DFT-HSE06 run on hexagonal intermetallic AgCuAl2 (P63mc, No. 186) finished: ΔEf = -0.06 eV/atom
r2SCAN+rVV10 run on trigonal MnTeF (P3m1, No. 156) (remark: not the ground state) finished: softest optical mode frequency at q = 0 (negative if unstable) = 101.7 cm-1
DFT-PBEsol run on trigonal GaIn5N5As (P3m1, No. 156) finished: D(E) averaged from about 0.4 eV below to about 0.4 eV above EF = 0.127 states/eV per atom, Voigt–Reuss–Hill shear modulus = 33.46 GPa, aggregate Young's modulus Y (VRH) = 91.37 GPa, C11 = 173.9 GPa, C12 = 82.27 GPa, C13 = 76.78 GPa
DFT-PBEsol run on rhombohedral magnesium rhodium germanide Mg3Rh3Ge (R-3m, No. 166) finished: D(E) averaged from about 0.2 eV below to about 0.2 eV above EF = 0.183 states/eV per atom, Voigt–Reuss–Hill shear modulus = 68.89 GPa, aggregate Young's modulus Y (VRH) = 174.7 GPa, C11 = 234.4 GPa, C12 = 87.47 GPa, C13 = 75.72 GPa
LMBJ run on rhombohedral AlInPAs (R3m, No. 160), at 3 gigapascals finished: theoretical minimum direct band gap = 2.288 eV
B3PW91 run on trigonal SiSe2 (silicon diselenide) (P-3m1, No. 164), in the unit cell of SiS2 finished: theoretical bandgap = 1.09 eV; vs experimental value: unstrained SiSe2 (phase not stated): band gap = 2.4 eV
HISS run on rhombohedral niobium chromium carbide NbCr2C2 (R-3m, No. 166) (remark: doubtful: the cell isn't fully relaxed) finished: theoretical bandgap = 0.00 eV
DFT-r2SCAN run on hexagonal intermetallic SrCu2Al (P63/mmc, No. 194) finished: theoretical bandgap = 0.00 eV
DFT-r2SCAN run on orthorhombic ScSeO (Cmce, No. 64) finished: ΔEf = -2.53 eV/atom
HSE12s run on cubic intermetallic ScPdCuSn (F-43m, No. 216) finished: D(E) averaged from about 0.2 eV below to about 0.2 eV above EF = 0.263 states/eV per atom, average vF = 6.516 10⁵ m/s, Voigt–Reuss–Hill shear modulus = 36.63 GPa, aggregate Young's modulus Y (VRH) = 99.62 GPa, C11 = 135.9 GPa, C12 = 109.9 GPa
DFT-PBEsol run on hexagonal TiAs (titanium arsenide) (P-6m2, No. 187), biaxial ε∥ = -3%, (0001) plane finished: volume = 16.4 Å³/atom
PBEsol+DMFT run on Ti3Pt4 (I4/mmm), on the lattice of Ti3Cu4 finished: largest long-lived d-shell local moment in the paramagnetic state = 0.109 Bohr magnetons, maximum instantaneous local moment of a d shell = 1.609 Bohr magnetons, quasiparticle mass enhancement factor m*/mb = 1.084
DD-RSH-CAM run on orthorhombic lutetium tungsten nitride LuWN3 (Ama2, No. 40) finished: theoretical bandgap = 2.80 eV
DFT (LDA) run on hexagonal potassium yttrium oxide KYO2 (P63/mmc, No. 194) finished: ΔEf = -3.09 eV/atom
mBEEF run on half-Heusler TiPtGe (F-43m), -3% biaxial strain in the (110) plane finished: E_strain = 28.08 meV/atom, average in-plane stress (σxx + σyy)/2 (tensile > 0) = -10.34 GPa
DFT-r2SCAN run on chalcopyrite beryllium silicon nitride finished: volume = 8.3 Å³/atom; vs experimental value: BeSiN2 (Pna21): volume = 8.36 Å³/atom (diffraction)
DFT (LDA) run on rhombohedral molybdenum tantalum vanadium carbide Mo2TaVC4 (R-3m, No. 166) finished: D(E) averaged from about 0.2 eV below to about 0.2 eV above EF = 0.547 states/eV per atom
r2SCAN+D3(BJ) run on orthorhombic calcium magnesium selenide CaMg2Se3 (Immm, No. 71) finished: theoretical minimum direct band gap = 3.053 eV
TM run on GeSi8C (R3m), +1.5% biaxial strain in the (10-10) plane, other dimensions held finished: D(E) averaged from about 0.2 eV below to about 0.2 eV above EF = 0.065 states/eV per atom
PET-MAD-S 1.6 (machine-learned potential) run on tetragonal Na2BrF (P4/mmm, No. 123) finished: volume = 20.5 Å³/atom
DFT-r2SCAN run on tetragonal intermetallic Hf4ZrRh (P4/mmm, No. 123) finished: D(E) averaged from about 0.2 eV below to about 0.2 eV above EF = 0.933 states/eV per atom, ħω_p (directional average) = 3.928 eV, Drude plasma frequency for light polarized in the basal plane = 4.396 eV, c-axis Drude plasma frequency = 2.761 eV, ρ0λ averaged over transport directions = 12.64 10⁻¹⁶ Ω m², (ρλ)_ab = 10.18 10⁻¹⁶ Ω m²
HSE06+BSE run on monoclinic magnesium vanadium oxide Mg3VO4 (P2/c, No. 13) finished: binding energy E_bind of the lowest momentum-direct exciton = 3.128 eV
DFT (LDA) run on orthorhombic Sb3GaN2As2 (Amm2, No. 38) finished: D(E) averaged from about 0.2 eV below to about 0.2 eV above EF = 0.203 states/eV per atom
r2SCAN+rVV10 run on 2H-WS2 (P63/mmc) finished: volume = 18.1 Å³/atom; vs experimental value: volume = 17.68 Å³/atom (diffraction)